First-principles data

According to DFT (LDA), ordered HgSe$_{0.4}$Te$_{0.6}$ (space group R3m) has a ΔE$_f$ of -0.2 eV atom⁻¹.

According to DFT (r2SCAN), CaAl$_2$Te$_4$ (space group P4/nbm) has an average electron effective mass of 0.28 m₀.

At the PET-OMAD-S+D3(BJ) (machine-learned potential) level, Sb$_2$Te$_2$SeS (space group P$\bar{1}$) shows a V/N of 26 A^3/atom.

At the DFT-PBEsol level, KAgAsCl$_6$ (space group C2) shows a K$_0$ of 13 GPa.

According to hybrid DFT (HSE06), CuGaAl (space group P4/nmm) (remark: doubtful: it includes the strain energy of another functional's geometry) has a ΔE$_f$ of -0.1 eV atom⁻¹.

At the EAM (force field) level, Fe$_5$Al$_2$ (space group R$\bar{3}$m) shows an elastic constant C$_{44}$ of 61.48 GPa, a ν (Hill average) of 0.289, a longitudinal wave speed c$_L$ in a polycrystal of 6.136 km/s, a polycrystalline shear wave velocity of 3.344 km/s and a Debye temperature from elastic wave velocities of 477.0 K.

At the DFT (r2SCAN) level, Hg8SSe7 (space group P3m1) (remark: without LO-TO splitting) shows an ω$_{max}$(Γ) of 245 1/cm.

At the DFT-PBEsol level, Ti$_2$WSi$_6$ (space group C222) shows a D(E) averaged from about 0.2 eV below to about 0.2 eV above E$_F$ of 0.274 states/eV per atom.

According to DFT-PBEsol, In$_5$Sn (space group C2) has a lowest ω$_{opt}$(Γ) (< 0 if imaginary) of 29.84 1/cm.

At the BEEF-vdW level, Mo$_6$PtAg (space group Pm$\bar{3}$) shows a ΔE$_f$ of 0.2 eV atom⁻¹.

According to HSEsol, SrMgCo2Si2 (space group P-3m1) (remark: doubtful; without LO-TO splitting) has an ω$_{max}$(Γ) of 356 1/cm.

At the MACE-MPA-0 (machine-learned potential) level, InAuSn (space group I4/mmm) shows a V/N of 24 A^3/atom.

At the HISS level, In$_3$Te$_4$ (space group R$\bar{3}$m) (-0.5% (0001) biaxial strain) shows a D(E) averaged from about 0.2 eV below to about 0.2 eV above E$_F$ of 0.191 states/eV per atom.

According to DFT (LDA), Cs2Ag2TiSe4 (space group C222) has a calculated E$_g$ of 1.3 eV.

According to SG4, MoPt2-type VPt$_2$ (-2.25% (010) biaxial strain) has a calculated E$_g$ of 0.0 eV.

According to AK13, SrMgCdAs2O8 (space group R3) has an average electron effective mass of 0.50 m₀.

At the r2SCAN+D3(BJ)-ATM level, SrCaHgF$_6$ (space group Imm2) shows a ΔE$_f$ of -3.4 eV atom⁻¹.

According to PET-OMat-S (machine-learned potential), BaZn$_2$Ni (space group R3m) has a Hill shear modulus of 15.92 GPa, a Hill-averaged Young's modulus of 42.45 GPa, an elastic constant C$_{11}$ of 90.04 GPa, an elastic constant C$_{12}$ of 44.77 GPa, an elastic constant C$_{13}$ of 15.87 GPa and an elastic constant C$_{33}$ of 63.79 GPa.

According to DFT-PBEsol, Ba$_4$N$_2$HBr (space group R$\bar{3}$m) (-1.5% (0001) biaxial strain) (remark: without LO-TO splitting) has an ω$_{max}$(Γ) of 734 1/cm.

At the EAM (force field) level, ZrAuCu$_2$ (space group Pmm2) (remark: doubtful: it relaxed to a cell whose proportions differ from the given one's by over 8%) shows a K$_0$ of 122 GPa.

According to bond-order (force field), ZnTe (space group F-43m) (+1% uniaxial strain along [111]) has an E(ε) − E(0) of 0.581 meV/atom and a uniaxial stress (+ tensile, − compressive) of 0.679 GPa.

According to SG4, WAu$_3$ (space group Pmmm) has a V/N of 16 A^3/atom.

At the DFT (LDA) level, GaCoF6 (space group R-3) shows a net magnetic moment μ of 0.5 μ_B/atom.

At the DFT-PBEsol level, SrCa$_2$As$_2$ (space group P$\bar{3}$m1) (+1.2% (0001) biaxial strain) shows a lowest ω$_{opt}$(Γ) (< 0 if imaginary) of 97.10 1/cm, a one-third of the trace of the high-frequency dielectric tensor of 7.590, an orientationally averaged refractive index in the long-wavelength limit of 2.755 and a birefringence (n$_e$ − n$_o$) of 0.121.

According to DFT-PBEsol, Ba2TiMnO6 (space group Fm-3m) (on the lattice of Ba2ZrMnO6) has a net magnetic moment μ of 0.3 μ_B/atom.

According to MS1, Ga₄TeSeS₂ (space group Cm) (+2% biaxial strain in the (100) plane) has a calculated direct gap E$_g$,dir of 0.876 eV.

According to hybrid DFT (HSE06), BaAgO$_2$ (space group C2/m) (keeping the SrAgO$_2$ lattice) has a calculated E$_g$ of 2.0 eV.

At the DD-r2SCANH level, CsPb$_2$F$_5$ (space group I4/mmm) (uniaxial strain ∥ [100]: +1.6%, transverse dimensions constant) shows a calculated direct gap E$_g$,dir of 6.456 eV.

At the DFT (r2SCAN) level, Ni2PdS4 (space group Cmmm) (at 6 GPa) shows a D(E) averaged from about 0.2 eV below to about 0.2 eV above E$_F$ of 0.498 states/eV per atom.

At the DFT (r2SCAN) level, Ca4TeSBr2 (space group P2/m) shows a D(E) averaged from about 0.4 eV below to about 0.4 eV above E$_F$ of 0.468 states/eV per atom and a Γ-point frequency of the computational cell's topmost phonon branch of 260.7 1/cm.

According to HSE06+BSE, Mg$_2$TiSnO$_6$ (space group R3) has a binding energy of the lowest Q = 0 exciton of 0.812 eV, an energy of the lowest optically active exciton of 4.134 eV and a n at 589 nm including e–h interaction of 2.120.

According to PET-OMAD-S (machine-learned potential), CsCl-type ScPt has a V/N of 17 A^3/atom. In experiments on ScPt (Pm-3m), the volume is 17.45 Å³/atom (diffraction).